Computed values

## D022 NbAl3, +2.25% isotropic strain within the (001) plane
PBEsol results
cell length a: 3.912 angstrom
cell length c: 8.502 angstrom
theoretical density: 4.438 g cm⁻³
average nearest-neighbor distance ⟨d_NN⟩: 2.766 angstrom
shortest Al nearest-neighbour distance: 2.766 angstrom
longest Al–X distance (X = first-shell neighbor): 2.888 angstrom
experiment: unstrained NbAl3 (DO22, I4/mmm): density 4.5 g/cm³ (approximate); unstrained NbAl3 (I4/mmm): a = 3.841, c = 8.641 Å

## Ruddlesden-Popper Ba2SnO4, +3% isotropic strain within the (110) plane
PBE results
calculated bandgap energy: 2.55 eV

## BaHfN2 (R3m), -2.4% biaxial strain in the (0001) plane
PBEsol results
cell length a: 3.548 angstrom
cell length c: 20.56 angstrom
theoretical density: 7.642 g cm⁻³
average nearest-neighbor distance ⟨d_NN⟩: 2.119 angstrom
shortest Ba nearest-neighbour distance: 2.468 angstrom
longest Ba–X distance (X = first-shell neighbor): 2.468 angstrom

## Al2PSb (R3m), -0.5% biaxial strain in the (0001) plane
LDA results
atomic volume: 23.8 A^3/atom

## MoV3O8 (C2/m), -0.75% biaxial strain in the (001) plane
HSE06 results
calculated bandgap energy: 0.00 eV

## CaTeO4 (P6222)
HSE06@PBE results
calculated direct band gap: 4.221 eV

## LuNi2B2C (I4/mmm)
PBEsol results
DOS within ~0.2 eV of E_F: 0.506 states/eV per atom

## SnSiGe2 (Cm)
optB88-vdW results
calculated bandgap energy: 0.00 eV

## RbZnCO3F (P-6m2), same cell size and shape as KZnCO3F
r2SCAN results
average nearest-neighbor distance ⟨d_NN⟩: 1.679 angstrom
average distance from the Rb site to its 9 nearest neighbors: 2.681 angstrom

## NbZrO4 (P-4m2)
PBEsol results
cell length a: 3.558 angstrom
cell length c: 5.060 angstrom
theoretical density: 6.430 g cm⁻³
average nearest-neighbor distance ⟨d_NN⟩: 2.058 angstrom
shortest Zr nearest-neighbour distance: 2.074 angstrom
longest Zr–X distance (X = first-shell neighbor): 2.074 angstrom

## LaCuOS (P4/nmm), +3% uniaxial strain parallel to [110]
PET-MAD-S 1.6 (machine-learned potential) results
atomic volume: 16.9 A^3/atom
experiment: unstrained LaCuOS (P4/nmm): volume 17.00 Å³/atom (diffraction)

## cuprite Cu2O
LAK results
calculated direct band gap: 0.852 eV
experiment: band gap 2.16 eV

## ZnO (F-43m)
SCAN results
remark: doubtful; without LO-TO splitting
highest Γ-point phonon frequency: 415 cm-1
experiment: ZnO (P63mc): highest zone-centre phonon 551.7 cm⁻¹ (single crystal, 10 K, inelastic neutron scattering)

## CoNiCu (Imm2)
PBEsol results
DOS within ~0.2 eV of E_F: 1.180 states/eV per atom
⟨v_F⟩: 2.320 10⁵ m/s
spin polarization near the Fermi level: -73.99 %
largest local spin magnetic moment μ_spin: 1.648 Bohr magnetons

## In4TeSe2S (P3m1)
PBE+D3(BJ) results
formation energy: -0.43 eV/atom

## Ag11CuSn4 (Fmm2), +3% isotropic strain within the (010) plane
r2SCAN results
DOS within ~0.4 eV of E_F: 0.255 states/eV per atom
strain energy: 12.65 meV per atom
average in-plane stress (tensile positive): 3.564 GPa

## ferroelectric orthorhombic ZrO2, -1.6% uniaxial strain parallel to [001]
PBE results
cell length a: 5.341 angstrom
cell parameter along the b axis: 5.123 angstrom
cell length c: 5.048 angstrom
theoretical density: 5.926 g cm⁻³
average nearest-neighbor distance ⟨d_NN⟩: 2.076 angstrom
shortest Zr nearest-neighbour distance: 2.048 angstrom
experiment: ZrO2 (Pca21): a = 5.26, b = 5.068, c = 5.077 Å (diffraction, on the paper's own axes); unstrained ZrO2 (phase not stated): density 5.76 g/cm³

## Pd2NiCd (Pmm2)
SevenNet-0 (machine-learned potential) results
formation energy: -0.10 eV/atom

## D022-TiGa3 (I4/mmm), -1% uniaxial strain along [110]
PBE results
cell length a: 3.785 angstrom
cell length c: 8.833 angstrom
theoretical density: 6.748 g cm⁻³
average nearest-neighbor distance ⟨d_NN⟩: 2.662 angstrom
shortest Ti nearest-neighbour distance: 2.662 angstrom
longest Ti–X distance (X = first-shell neighbor): 2.908 angstrom
experiment: unstrained TiGa3 (D022, I4/mmm): a = 3.789, c = 8.734 Å

## Fe2IrPd (P4/mmm), -0.8% isotropic strain within the (001) plane
PBE results
cell length a: 2.730 angstrom
cell length c: 7.232 angstrom
theoretical density: 12.64 g cm⁻³
average nearest-neighbor distance ⟨d_NN⟩: 2.622 angstrom
shortest Pd nearest-neighbour distance: 2.691 angstrom
longest Pd–X distance (X = first-shell neighbor): 2.730 angstrom

## CdZnS2 (P3m1), +3% uniaxial strain parallel to [11-20]
PBEsol results
electron band mass: 0.13 mₑ

## CoPd2Ni (P4/mmm), -1.5% isotropic strain within the (110) plane
PBE results
(110) out-of-plane strain: 1.515 %

## PdIn3 (Pm-3m)
LAK results
formation energy: -0.11 eV/atom

## GeCO4 (C2), at a pressure of 5 GPa
HSE06 results
calculated direct band gap: 4.985 eV

## 2H-SiC, +3% biaxial strain parallel to (0001), zero out-of-plane strain
PBE results
strain energy: 32.10 meV per atom
average in-plane stress (tensile positive): 15.55 GPa

## AlB3N2P2 (Cm)
GFN1-xTB (tight binding) results
electron band mass: 0.32 mₑ

## Sn3HfZr2O9 (Cmmm)
LDA results
calculated direct band gap: 1.669 eV

## Sb4Bi3Cl3 (C2/m)
PBEsol results
DOS within ~0.2 eV of E_F: 0.353 states/eV per atom

## HfZrNb2N4 (Pmm2)
PBE results
atomic volume: 11.2 A^3/atom

## Pb2CdS2Se (P-3m1)
PBEsol results
atomic volume: 24.4 A^3/atom

## PbO, 2D form, +0.5% uniaxial strain along the shortest lattice vector
r2SCAN results
strain energy: 0.096 meV per atom
uniaxial stress (tension positive): 0.238 N/m

## ZrMoS4 (P-6m2)
GFN1-xTB (tight binding) results
remark: doubtful: it relaxed to a cell whose proportions differ from the given one's by over 8%
isotropic shear modulus μ (Hill approximation): 20.27 GPa
VRH Young's modulus: 53.96 GPa
c11: 128.2 GPa
c12: 54.92 GPa
c13: 16.95 GPa